Computed values

r2SCAN gives MgCd2Hg2S5 [R3m] an atomic volume of 25.1 Å³ per atom.
r2SCAN predicts that η2-AlCu has an atomic volume of 13.7 Å³ per atom. As measured, AlCu (C2/m) has a volume of 14.03 Å³/atom (diffraction).